With DFT-PBEsol, we obtain for Li4H (Pm-3m, #221) an ωln of 35.7 meV, a λL (clean limit) of 66 nm, a superconducting coherence length in the clean limit of 48 nm, a Fermi-surface variation of the superconducting energy gap Δ of 134 % and a λ⟨ω²⟩ of 1407 meV².
With r²SCAN+rVV10, from the optical spectrum, we obtain for CaPtSn (Pnma, #62) an intraband plasma frequency of 3.97 eV.
Calculations on YPdGa (Pnma) with DFT-r2SCAN yield a current spin polarisation (positive for majority spin) of 0.0 %, a min. plasma freq. over all directions of 3.08 eV, a largest principal value of the plasma frequency tensor of 4.12 eV, an electron mean free path–resistivity product λρ_0 of 16.0 10⁻¹⁶ Ω m², a best-axis resistivity scaling figure of merit ρ0 × λ of 13.4 10⁻¹⁶ Ω m² and a resistivity–mean free path product along the least favorable axis of 25.0 10⁻¹⁶ Ω m².
Calculations on RbKCeTeO6 (F-43m, #216) with DFT-HSE06 yield a calculated smallest direct gap of 3.47 eV.
Calculations on rocksalt CdSe with r²SCAN+rVV10 yield a net spin moment of 0.00 Bohr magnetons per atom.
Calculations on Zr3Mo2Al3B (P63/mcm, #193) with a learned potential, quasi-harmonic to first order, on a structure that the potential relaxed and DFT didn't yield a MLIP-predicted c-axis CTE at 300 K of 3.6 10⁻⁶/K.
With strained cells' levels (r²SCAN, without spin-orbit coupling), we obtain for AcAl2H (P3m1) (temperature: 300, bands: hse06, carriers: holes, doping: 19) a hole deformation potential of 3.1 eV.
Calculations on LaZn2Si2 (I4/mmm, #139) with phonons alone in r²SCAN, at 300 K yield an electron λ_mfp (300 K, r2SCAN) of 7.7 nm.
With DD-RSH-CAM with spin-orbit coupling, we obtain for ordered GaPSe0.75S3.25 (P1, #1) a calculated energy gap of 3.76 eV.
Calculations on TaMoS4 (P3m1, #156) with DFT-r2SCAN yield a minimum plasma frequency over polarization directions of 0.34 eV, a fraction of incident solar radiation absorbed by a flat surface of 62 %, a plasmonic figure of merit −ε′/ε″ at 633 nm of 0.00, an optical reflectivity at a wavelength of 633 nm of 29 % and a visible light transmittance of a film 10 nm thick of 50 %.
Calculations on Li6Ba2Au (P4mm, #99) with r²SCAN+rVV10 yield an ω_max(Γ) without LO-TO splitting of 354 cm-1, a min. optical phonon freq. of 26 cm-1 and a frequency of Ba vibrating in phase with its periodic images of 53 cm-1.
Calculations on In3SiTe2 (P-3m1, #164) with DFT-r2SCAN yield a ρ_calc of 6.42 g cm⁻³, a ΔE vs. competing phases of 187 meV/atom, an atomization energy per atom of 2.87 eV per atom and an electronic DOS g(EF) of 0.31 per eV per atom.
With r²SCAN+rVV10, we obtain for CsI2Br (Cmc21, #36) a net spin moment of 0.00 Bohr magnetons per atom.
Calculations on Li7Ba3Pd2 (P-3m1, #164) (spin polarisation off) with DFT-r2SCAN yield a V/N of 28.5 Å^3/atom.
With DFT-r2SCAN, we obtain for SrNi2B2N (I4/mmm, #139) a r2SCAN electron-phonon resistivity at 300 K in the lowest-resistivity direction of 34.40 μΩ-cm.
Calculations on LiYbAlF6 (P-31c) with DFT-r2SCAN yield a κph anisotropy (most conductive over least conductive direction) at T = 300 K in r2SCAN of 1.2, a κ_lat along the lowest-conductivity axis (T = 300 K, r²SCAN) of 2.55 W m-1 K-1, a mean relative phonon linewidth at 300 K (r2SCAN) of 5.0 %, a highest principal lattice thermal conductivity (LTC) at 300 K from an r2SCAN phonon BTE calculation of 3.03 W m-1 K-1, a phonon MFP at 50% of cumulative κL at 300 K from the Boltzmann transport equation with r2SCAN of 20.8 nm and an isotopically pure average lattice thermal conductivity at 300 K (r2SCAN, BTE) of 2.72 W m-1 K-1.
Calculations on Ca3Co(CN)3 (P63/m, #176) with DFT-r2SCAN yield a frequency of the most intense infrared-active mode of 1720 cm-1, an IIR of the most intense line of 8312 km/mol per formula unit, a total integrated infrared absorption intensity per unit volume of 79.43 km/mol per Å³, a relative contribution of the strongest band to the total infrared intensity of 69 % and an ω_max(Γ) without LO-TO splitting of 1799 cm-1.
Calculations on SrAu2SiSe4 (I222, #23) with r²SCAN+rVV10 yield a V/N of 25.9 Å^3/atom.
Calculations on WSI4 (I4, #79) with r²SCAN+D4 yield a net spin moment of 0.00 Bohr magnetons per atom.
Calculations on ScCuBeP2 (P3m1) with a learned potential, on a structure that the potential relaxed and DFT didn't yield a MLIP-relaxed volume (no DFT relaxation) of 14.88 Å^3/atom, a MLIP formation energy (MLIP-relaxed structure, no DFT relaxation) of -0.803 eV per atom and an energy relative to competing phases from a machine-learning potential, on a geometry optimized with the potential but not with DFT of 9 meV/atom.
With PBEsol, harmonic, we obtain for Cs2KBiF6 (Fm-3m, #225) a lowest Γ-point optical phonon frequency (PBEsol, negative if imaginary) of -69 cm-1, a GGA-PBEsol frequency of the top Gamma-point phonon excluding the LO shift of 458 cm-1, a lowest phonon frequency at cell-doubling q-points (PBEsol, negative if imaginary) of -66 cm-1, a PBEsol frequency of the most unstable phonon mode (negative, or 0 if no mode is unstable) of -69 cm-1 and a maximum lattice vibrational frequency at the PBEsol level of 458 cm-1.
Calculations on CsAu (Pm-3m, #221) with DD-RSH-CAM with spin-orbit coupling yield a calculated excess of the smallest direct bandgap over the fundamental bandgap at the DD-RSH-CAM level of 0.22 eV.
With DFT-r2SCAN, we obtain for AgScS2 (Cmmm) a ρ_calc of 4.64 g cm⁻³, an atomization energy per atom of 4.53 eV per atom and an electronic DOS g(EF) of 0.079 per eV per atom.
Calculations on ordered BaMg0.5Cd0.5Te2 (Pmc21, #26) with DFT-r2SCAN yield a net spin moment of 0.00 Bohr magnetons per atom.
Calculations on spinel ZnGa2O4 (Fd-3m, #227) with DFT-r2SCAN yield a Fröhlich coupling constant for electrons of 1.14, a Fröhlich polaron binding energy for electrons of 89.5 meV, a dimensionless Fröhlich parameter α (holes) of 3.39, a Fröhlich polaron binding energy for holes of 276.0 meV, an electronic dielectric constant used for the polaron calculation of 3.85 and a static dielectric constant used in the polaron calculation of 10.5.
With r²SCAN+U+rVV10, we obtain for Cs2CrVBr6 (I4/mmm, #139) a net spin moment of 0.00 Bohr magnetons per atom.
With r²SCAN+rVV10, we obtain for MnTe (F-43m, #216) a hole effective mass in the heaviest direction of 3.76 mₑ, a VB1–VB2 splitting at the VBM of 0.08 eV, a smallest splitting between the lowest and next conduction bands near the conduction band minimum of 0.30 eV and a closest approach in energy of the top valence band to the next lower band around the VBM of 0.00 eV. As measured, MnTe (hexagonal, P63/mmc) has a hole mass of 0.3 m_e (single crystal, 6e+18 carriers per cm³, 100 K, p-type, from thermopower and resistivity).
With r²SCAN+rVV10, we obtain for NaCl-type TlI a V/N of 42.0 Å^3/atom. Experiment gives TlI (Pm-3m) a volume of 36.99 Å³/atom (diffraction).
With r²SCAN, of the electrons alone, at long wavelengths, we obtain for YP2O6F (Cmcm) a refractive index of 1.614 and a double refraction of 0.050.
Calculations on ScI2Cl (C2/m, #12) with DFT-HSE06 yield a calculated smallest direct gap of 3.07 eV.
With DFT-PBE, we obtain for TiVNiBe3 (R3m, #160) an E_f of -0.27 eV per atom.
With DFT-HSE06, we obtain for KSn3As3 (Pnma, #62) a calculated energy gap of 0.86 eV.